Relaxed structures from a DFT study of β-Ga2O3 (C2/m) with W on 4.17% of the Ga sites (1.6×10²¹ cm⁻³); periodic array of neutral dopants, site beside 6 O, at the undoped r2SCAN lattice

They can include metastable forms, forms that only their symmetry keeps from distorting, and reference structures, such as a clean host or a free molecule. Many lattices were held, and may come from another functional.

A doped cell (23 Ga, 36 O and 1 W atoms, net moment 2 μB), relaxed in r2SCAN on the undoped crystal's lattice:
60
Lattice="4.7396 4.5596 5.6432 -4.7396 4.5596 -5.6432 -7.5168 4.5596 5.6385" pbc="T T T"
Ga -4.013 4.578 -3.958
O -3.55 4.581 -2.172
Ga -6.822 7.599 -1.635
O -5.78 6.106 -1.329
Ga -3.902 6.035 -0.901
O -8.181 7.599 -0.354
O -2.006 3.04 -0.335
O -1.982 6.044 -0.286
O -10.254 9.127 0.303
O -4.063 4.546 0.396
O -4.076 7.599 0.448
Ga -8.399 6.079 1.014
Ga -8.399 9.12 1.014
Ga -2.132 1.552 1.078
Ga -2.132 4.527 1.078
Ga -2.164 7.599 1.099
O -0.181 1.647 1.432
O -0.181 4.433 1.432
O -6.496 6.046 1.393
O -0.248 7.599 1.395
O -6.496 9.152 1.393
Ga -5.514 7.599 1.627
Ga -5.421 4.565 1.66
Ga 0.727 6.061 1.685
W 1.169 3.04 1.817
O -2.537 3.04 2.234
O -2.456 6.05 2.228
O -8.759 7.599 2.188
O -2.456 9.149 2.228
O -8.946 10.744 2.15
O -4.917 4.539 3.415
O -4.929 7.599 3.353
O -4.917 10.66 3.415
O 1.19 6.059 3.471
O 1.321 3.04 3.698
Ga -8.286 10.648 3.924
Ga -2.019 6.062 3.999
Ga -8.222 7.599 3.956
Ga -2.019 9.137 3.999
O -7.239 6.053 4.183
O -7.239 9.146 4.183
O -7.256 12.159 4.175
O -1.041 4.533 4.314
O -1.056 7.599 4.32
Ga -5.305 6.063 4.488
Ga -5.305 9.135 4.488
Ga 0.858 7.599 4.601
Ga -5.351 12.159 4.579
Ga 0.838 4.604 4.742
O -3.394 6.061 5.268
O -3.394 9.137 5.268
O 2.758 4.595 5.357
O -5.404 7.599 5.767
O -5.514 10.631 5.947
O 0.677 6.093 6.04
Ga -3.496 7.599 6.543
O -1.686 7.599 7.046
Ga -0.682 6.074 7.304
O -4.207 9.014 7.793
Ga -3.547 9.11 9.567
